We ran PET-MAD-S 1.6 (machine-learned potential) on nitratine (NaNO3) (R-3c) (-1% (0001) biaxial strain) and found that its volume is 12.1 Å³/atom. Experiment gives unstrained NaNO3 (R-3c) a volume of 12.48 Å³/atom (293 K, diffraction).

When RuSe2 (P-3m1) is calculated with r2SCAN+rVV10, the volume is 19.4 Å³/atom. Experiment gives RuSe2 (Pa-3) a volume of 17.41 Å³/atom (diffraction).

We ran PBEsol on MnRuAs (P-62m) and found that its volume is 14.2 Å³/atom. Experimentally, it has a volume of 14.76 Å³/atom (diffraction).

When LaAlSi (I41md) (-1.2% biaxial strain in the (001) plane) is calculated with SevenNet-0 (machine-learned potential), the volume is 22.6 Å³/atom.